First-principles data

[HSE06@PBE] MgZnO₂ in P3m1, no. 156, +2% biaxial strain in the (0001) plane: calculated energy gap = 3.23 eV [observed: Mg0.5Zn0.5O (alloy): band gap = 4.5 eV (film)]
[DFT-PBE] TaSiC₂ in P4̄m2, no. 115: V/N = 12.5 Å³/atom
[r2SCAN+rVV10] SrVS₃ in P6₃/mmc, no. 194: D(E) averaged from about 0.2 eV below to about 0.2 eV above E_F = 0.513 states/eV per atom, spin polarization ratio near the Fermi energy = 89.70 %, maximum spin magnetic moment on a single atom = 1.145 μ_B
[vdW-DF-C09] eta-Cu2In in P63/mmc: D(E) averaged from about 0.2 eV below to about 0.2 eV above E_F = 0.186 states/eV per atom
[DFT (LDA)] AlGaO₃ in R3c, no. 161, +1% uniaxial strain along [0001]: calculated smallest valence-to-conduction band gap at the same k-point = 4.205 eV [observed: AlGaO3 (alloy, R-3c): band gap = 6.45 eV (film, XPS energy-loss onset)]
[SCAN] Li₂CdGe in P6̄m2, no. 187: E_f = 0.14 eV/atom
[SevenNet-0 (machine-learned potential)] In6N5P in Cm: E_f = 0.11 eV/atom
[MACE-MPA-0 (machine-learned potential)] VZnAs in C2, no. 5: Hill-averaged shear modulus G_H = 33.46 GPa, modulus of elasticity (Hill average) = 91.66 GPa
[DFT-r2SCAN] MnNiO₂ in P4/mmm, no. 123: total magnetic moment per atom = 1.65 μB/atom
[DFT-r2SCAN] NaMoSO in R3m, no. 160, +1% biaxial strain in the (0001) plane: cell parameter a = 3.132 angstrom, lattice parameter c = 19.51 angstrom, volumetric mass density = 5.021 g cm⁻³, mean NN distance = 2.286 angstrom, distance from molybdenum to the closest atom in its first coordination shell = 2.237 angstrom, largest Mo–ligand distance in the first coordination shell = 2.384 angstrom
[RPBE] ZnSnO2 in P4mm (remark: doubtful): hole effective mass (harmonic mean over directions) = 1.098 m₀
[DFT (LDA)] VW₂CN₂ in P3m1, no. 156: V/N = 9.5 Å³/atom
[DFT-HSE06] Rb₅CuSe₃ in P6̄2m, no. 189: calculated smallest valence-to-conduction band gap at the same k-point = 1.400 eV
[DFT-PBE] zinc-blende CdTe in F-43m: V/N = 36.4 Å³/atom [observed: volume = 34.01 Å³/atom (diffraction)]
[DFT-r2SCAN] Al8P5As3 in Pm: hole effective mass (harmonic mean over directions) = 0.381 m₀
[PW91] rock-salt HfN in Fm-3m: V/N = 11.8 Å³/atom [observed: volume = 11.53 Å³/atom (diffraction)]
[DFT-PBEsol] ZrWC in P3m1, no. 156: lowest optical phonon frequency at Γ (imaginary shown as negative) = 132.4 1/cm
[GFN1-xTB (tight binding)] InN in F-43m, +2% biaxial strain in the (111) plane: V/N = 17.8 Å³/atom [observed: unstrained InN (P63mc): volume = 15.39 Å³/atom (diffraction)]
[DFT-r2SCAN] FeCo₂ in I4/mmm, no. 139: total magnetic moment per atom = 2.11 μB/atom
[PET-OMAD-S (machine-learned potential)] Si₅C₄Ge in R3m, no. 160: elastic stiffness constant C11 = 310.6 GPa, elastic stiffness constant C12 = 111.0 GPa, elastic stiffness constant C13 = 15.34 GPa, elastic stiffness constant C33 = 144.7 GPa, elastic stiffness constant C44 = -394.4 GPa
[HSE06@PBE] MgZnGeO₄ in I2₁2₁2₁, no. 24, +2.4% uniaxial strain along [010], other dimensions held: calculated energy gap = 4.13 eV
[revPBE] Pt₂PdCoSi₄ in Pm, no. 6: D(E) averaged from about 0.2 eV below to about 0.2 eV above E_F = 0.287 states/eV per atom
[DFT-PBE] CsICl2 in R-3m: E_f = -1.40 eV/atom [observed: formation enthalpy = -511 kJ/mol (powder, reaction calorimetry with aqueous silver nitrate)]
[MACE-MPA-0 (machine-learned potential)] SbNbO₄ in P4̄m2, no. 115: V/N = 12.3 Å³/atom [observed: SbNbO4 (Pna21): volume = 13.47 Å³/atom (diffraction)]
[GFN1-xTB (tight binding)] GaAlP2 in R3m, +1.2% shear strain between [0001] and [1-100]: lowest optical phonon frequency at Γ (imaginary shown as negative) = 65.98 1/cm
[DFT-PBEsol] Sc₂Au₂O₃Se₃ in C2, no. 5, +1% uniaxial strain along [100], other dimensions held: mean NN distance = 2.137 angstrom, distance from scandium to the closest atom in its first coordination shell = 1.947 angstrom, largest Sc–ligand distance in the first coordination shell = 1.947 angstrom
[DFT-PBEsol] rock-salt barium telluride, -4.5% uniaxial strain along [111]: static relative permittivity = 12.8
[PBE+D3] silica in C2/c, no. 15, -2.25% biaxial strain in the (001) plane: V/N = 13.6 Å³/atom [observed: unstrained SiO2 (C2/c): volume = 17.22 Å³/atom (diffraction)]
[DFT-PBE] SrAl₂HfO₆ in R32, no. 155: V/N = 10.5 Å³/atom
[DFT-r2SCAN] SnWO₅ in I4mm, no. 107: calculated energy gap = 2.66 eV
[revPBE+D3(BJ)] Al₂TeSe in R3m, no. 160: E_f = -0.38 eV/atom
[PBE+U] CaCoB₃O₇ in Cmme, no. 67: total magnetic moment per atom = 0.00 μB/atom